Sr2Zn3Al (space group #187)
functional: r2SCAN meta-GGA
E_f: -0.25 eV per atom

Co3Ni3In2 (space group #69)
functional: MS0
total magnetic moment per atom: 0.76 μB/atom

Zr2FeIn(1 1 0) (space group #123), 6.7 Å thick layer
functional: DFT-LDA
remark: doubtful
total magnetic moment per atom: 0.00 μB/atom

MgScGa (space group #216)
functional: HSE06 hybrid DFT
remark: doubtful: it includes the strain energy of another functional's geometry
E_f: -0.34 eV per atom

SrCa3Ge2(1 1 0) (space group #26), 8.5 Å thick layer
functional: r²SCAN+rVV10
ionization energy: 2.55 eV

EuRh2Ge2 (space group #139)
functional: HSEsol
computed bandgap: 0.00 eV

InPS2Se2 (space group #1), chlorine incorporated on the sulfur sublattice (site 1 of 2), sublattice concentration 1/12
functional: DD-RSH-CAM
computed largest spacing between adjacent energy levels near the Fermi level: 2.024 eV
computed energy separation between the highest filled and lowest empty states: 2.024 eV
total spin magnetic moment of the cell: 1 μB
largest atomic spin magnetic moment: 0.250 μB

V2IrC(11-20) (space group #194), 4.2 Å thick layer
functional: DFT (PBEsol)
E_vac − E_F: 4.49 eV

BSi2P (space group #122)
functional: DFT (PBEsol)
incompressibility: 124 GPa

Zr3TiSeTe7 (space group P3m1), I substituting for Te (site 6 of 7), 1 in 21
functional: rVV10
density of states within about 0.4 eV of the Fermi energy: 0.500 states/eV per atom

Cd3S2Te(11-20) (space group #156), 10.7 Å thick layer
functional: HISS+SOC
ionization energy: 5.99 eV

layered perovskite Sr2RuO4 (space group I4/mmm), (001) surface, 12.7 Å film
functional: v2-sregTM
density of states within about 0.2 eV of the Fermi energy: 0.525 states/eV per atom

La2Mn3ZnGe4 (space group P-4m2), neutral Ge-on-Mn antisite (site 3 of 3), 30-atom cell
functional: r2SCAN meta-GGA
density of states within about 0.4 eV of the Fermi energy: 0.490 states/eV per atom
spin polarization near the Fermi level: -28.59 %
total spin magnetic moment of the cell: 29.66 μB
largest atomic spin magnetic moment: 3.870 μB

Y4ZnC2Bi (space group #187)
functional: MACE-MPA-0 (machine-learned potential)
atomic volume: 22.3 A^3/atom

Sb3GaSe6 (space group #36), arsenic incorporated on the selenium sublattice (site 1 of 4), sublattice concentration 1/24
functional: rVV10
cell length a: 11.66 Å
b lattice parameter: 14.37 Å
unit-cell edge length c: 6.823 Å
average distance from the dopant site to its nearest neighbor: 2.499 Å
change in average atomic volume: 1.752 %

Au3Ag2In (space group Pmmn)
functional: OFR2
remark: doubtful: it includes the strain energy of another functional's geometry
E_f: -0.09 eV per atom

BaCo2P4 (space group #139), copper incorporated on the cobalt sublattice, sublattice concentration 1/8
functional: r2SCAN meta-GGA
cell length a: 6.563 Å
unit-cell edge length c: 5.632 Å
mean dopant–neighbour distance over the 4 closest atoms: 2.287 Å
change in average atomic volume: 1.142 %

Ca3MgO4 (space group Pmmm), Li substituting for Mg, 1 in 4
functional: DFT-LDA
remark: doubtful
total spin magnetic moment of the cell: 0.278 μB
largest atomic spin magnetic moment: 0.029 μB

Ag2Al2STe3 (space group #5), arsenic incorporated on the sulfur sublattice, sublattice concentration 1/4
functional: r²SCAN+D3(BJ)
total spin magnetic moment of the cell: 0.999 μB
largest atomic spin magnetic moment: 0.238 μB

Nb3Au2(1 1 0) (space group #139), 9.5 Å thick layer
functional: vdW-DF2
E_vac − E_F: 4.92 eV

YRu4P2(0 0 1) (space group #136), 9.4 Å thick layer
functional: vdW-DF2
remark: doubtful: it includes the strain energy of another functional's geometry
surface energy: 1.68 J m⁻²

Sr2CaNAs (space group #74), phosphorus incorporated on the arsenic sublattice, sublattice concentration 1/8
functional: HSE12s
computed largest spacing between adjacent energy levels near the Fermi level: 1.150 eV
computed energy separation between the highest filled and lowest empty states: 1.150 eV

Mg3CdS4 (space group #215)
functional: SCAN
mixing energy relative to CdS and MgS in the F-43m structure: -0.469 meV/atom

Ti5Co6Ni (space group #71)
functional: PET-OMat-S (machine-learned potential)
atomic volume: 12.6 A^3/atom

ScHfIrPd(1 1 0) (space group #216), 11.5 Å thick layer
functional: r2SCAN meta-GGA
surface energy: 1.49 J m⁻²

Rb2As3 (space group Fmmm), neutral O interstitial, 30-atom cell
functional: r2SCAN meta-GGA
maximum displacement of a host atom from its unrelaxed position: 0.330 Å

Ag5Cu4 (space group #164)
functional: DFT (PBEsol)
atomic volume: 14.5 A^3/atom

wakefieldite (yttrium orthovanadate)
functional: DFT (PBEsol)
atomic volume: 13.1 A^3/atom
experiment: volume = 13.28 Å³/atom (diffraction)

Ge4C (space group #2), gallium incorporated on the germanium sublattice (site 1 of 4), sublattice concentration 1/24
functional: r2SCAN meta-GGA
cell length a: 3.631 Å
b lattice parameter: 5.328 Å
unit-cell edge length c: 9.795 Å
mean dopant–neighbour distance over the 2 closest atoms: 2.155 Å
change in average atomic volume: -0.348 %

La4AuAg2Ga(10-10) (space group #166), 4.6 Å thick layer
functional: HSE06 hybrid DFT
E_vac − E_F: 2.79 eV

Ti2Ni2Ga (space group P4/mbm), (100) surface, 10.0 Å film
functional: r²SCAN+rVV10
density of states within about 0.2 eV of the Fermi energy: 0.955 states/eV per atom

Ba6NO3F2 (space group #12)
functional: r2SCAN meta-GGA
cell length a: 6.823 Å
b lattice parameter: 11.85 Å
unit-cell edge length c: 6.854 Å